According to GGA-PBE, rhombohedral Ru3Pt (#166) (-4.5% uniaxial strain along [1-100]) has a volume of 14 Å3/atom.
According to PET-OMat-S (machine-learned potential), orthorhombic V2Se5 (#65) (remark: without LO-TO splitting) has a maximum zone-center phonon frequency (no LO-TO splitting) of 242 cm⁻¹.
In experiments on unstrained VF2 (P42/mnm), the volume is 12.44 Å³/atom (diffraction). At the GGA-PBE level, VF2 (P42/mnm) (+1% biaxial strain in the (001) plane) shows a volume of 13 Å3/atom.
At the GGA-PBEsol level, orthorhombic ordered Si0.5Ge0.5 (#51) shows a lattice parameter a of 3.926 angstrom, a b of 3.935 angstrom, a lattice constant c of 5.552 angstrom, a ρ_calc of 3.900 g/cm^3, an average nearest-neighbour interatomic distance of 2.388 angstrom and a shortest bond length from Si to its first coordination sphere of 2.369 angstrom.
At the GGA-PBE level, a two-dimensional (2D) nanosheet of ordered HfSSe0.5Te0.5 (-2.4% biaxial strain in its plane) shows a DOS within ~0.2 eV of EF of 0.184 states/eV per atom, an E(ε) − E(0) of 12.98 meV/atom and an average in-plane stress σ2D (+ tensile, − compressive) of -2.111 N/m.
At the GGA-PBE level, SiC (Imm2) shows a DOS within ~0.2 eV of EF of 0.245 states/eV per atom.
According to GGA-PBE, cubic cesium sodium yttrium chloride (Cs2NaYCl6) (#225) (on the lattice of Cs2NaLaCl6) has an electron effective mass m* of 2.03 m₀.
According to GGA-PBEsol, C36 Co2Ti has a formation energy from the elements of -0.4 eV per atom.
At the SevenNet-l3i5 (machine-learned potential) level, tetragonal CoLa2O4 (#139) (+1.2% biaxial strain in the (001) plane) shows an E(ε) − E(0) of 2.088 meV/atom and an average in-plane stress (tensile positive) of 2.036 GPa.
In the lab, PbSnO3 (Fd-3m) shows a band gap of 2.8 eV (powder, UV-vis diffuse reflectance). At the GW (G0W0 from PBE) level, cubic perovskite PbSnO3 (Pm-3m) shows a computed Eg (direct) of 3.243 eV.
At the revPBE level, FeTi2S2Se2 (C2/m) (remark: doubtful: it includes the strain energy of another functional's geometry) shows a formation energy from the elements of -0.9 eV per atom.
At the GGA-PBEsol level, monoclinic ordered Ge0.25Si0.75 (#8) (+1% uniaxial strain along [100]) shows a harmonic average of the effective mass of holes over crystal directions of 0.180 m₀, an E(ε) − E(0) of 0.963 meV/atom and a uniaxial stress σ (positive in tension) of 1.490 GPa.
Experiment gives SiO2 (amorphous) an electron mass of 0.5 m_e (film, tunnelling effective mass, thermally grown thin oxide, Fowler-Nordheim tunnelling). According to GGA-PBEsol, low quartz (silica) (at 8 GPa) has an electron effective mass m* of 0.47 m₀.
According to GGA-PBE, double perovskite strontium magnesium tungstate (#87) has a volume of 13 Å3/atom.
According to PET-OMat-S+D3(BJ) (machine-learned potential), rhombohedral ordered CdS0.75Se0.25 (#160) (+2% biaxial strain in the (0001) plane) has an E(ε) − E(0) of 5.819 meV/atom and an average in-plane stress (tensile positive) of 1.756 GPa.
At the GGA-PBE level, Al4AsPSb2 (Pm) shows an aggregate compressional wave velocity VP of 5.387 km/s, an aggregate shear-wave velocity VS of 3.088 km/s and a θD^el of 345.2 K.
At the PET-OMat-S (machine-learned potential) level, Ag3AuCu2Sn2 (Amm2) (-1.5% biaxial strain in the (001) plane) shows an E(ε) − E(0) of 2.121 meV/atom and an average in-plane stress (tensile positive) of -1.213 GPa.
At the GGA-PBEsol level, tetragonal SnZrPb2O6 (#99) (-0.75% biaxial strain in the (100) plane) shows an E(ε) − E(0) of 1.618 meV/atom and an average in-plane stress (tensile positive) of -2.211 GPa.
Experiment gives Al (Fm-3m) at ambient pressure a band gap of 0 eV (a metal, no gap). At the GGA-PBEsol level, Al (Fm-3m) (at 6 GPa) shows a computed VBM–CBM gap of 0.0 eV.
According to PET-OMAD-S (machine-learned potential), orthorhombic Ge5Si (#44) (+1.5% biaxial strain in the (001) plane) (remark: without LO-TO splitting) has a maximum zone-center phonon frequency (no LO-TO splitting) of 371 cm⁻¹.
In experiments on unstrained TiO2 (anatase, I41/amd), the hole mass is 0.8 m_e. According to LDA (VWN), anatase (titanium dioxide) (-3% biaxial strain in the (110) plane, other dimensions held) (remark: doubtful) has a harmonic average of the effective mass of holes over crystal directions of 1.343 m₀.
According to GGA-PBEsol, orthorhombic WTaN2 (#25) (Pmm2 order with 33% unlike pairs) has a formation energy from the elements of -0.8 eV per atom.
According to GGA-PBE, β-Ge3N4 (P63/m) (-1.5% biaxial strain in the (0001) plane) has a harmonic average of the effective mass of holes over crystal directions of 1.622 m₀, an E(ε) − E(0) of 7.739 meV/atom and an average in-plane stress (tensile positive) of -6.042 GPa.
At the HSE06@PBE level, Zn2GeSiN4 (Pc) (+1% biaxial strain in the (100) plane) shows a computed Eg (direct) of 3.806 eV.
According to r²SCAN, orthorhombic MoWC (#30) has a lattice parameter a of 5.217 angstrom, a b of 4.730 angstrom, a lattice constant c of 6.063 angstrom, a ρ_calc of 12.95 g/cm^3, an average nearest-neighbour interatomic distance of 2.103 angstrom and a shortest bond length from W to its first coordination sphere of 2.099 angstrom.
At the r2SCAN+rVV10 level, trigonal SnZrSSe3 (#156) shows a harmonic average of the effective mass of holes over crystal directions of 1.072 m₀.
At the GGA-PBEsol level, orthorhombic SbGaB2N4 (#38) shows a DOS within ~0.2 eV of EF of 0.108 states/eV per atom.
At the LDA level, trigonal PtSnSe4 (#164) (remark: doubtful: it relaxed to a cell whose proportions differ from the given one's by over 8%) shows a volume of 22 Å3/atom.
At the GGA-PBE level, nitratine (sodium nitrate) (+0.75% biaxial strain in the (11-20) plane) shows an E(ε) − E(0) of 0.009 meV/atom and an average in-plane stress (tensile positive) of 0.345 GPa.
According to r2SCAN+rVV10, tetragonal NbTiSr2O6 (#123) (remark: doubtful: it includes the strain energy of another functional's geometry) has a formation energy from the elements of -3.4 eV per atom.
At the PET-OMat-S (machine-learned potential) level, rhombohedral Nb3TiC2N2 (#160) shows a K0 of 275 GPa.
According to GGA-PBE, rocksalt yttrium nitride has a Voigt–Reuss–Hill shear modulus of 120.9 GPa, an E_Hill of 289.5 GPa, a C11 of 314.5 GPa, a C12 of 81.61 GPa and a C44 of 124.0 GPa.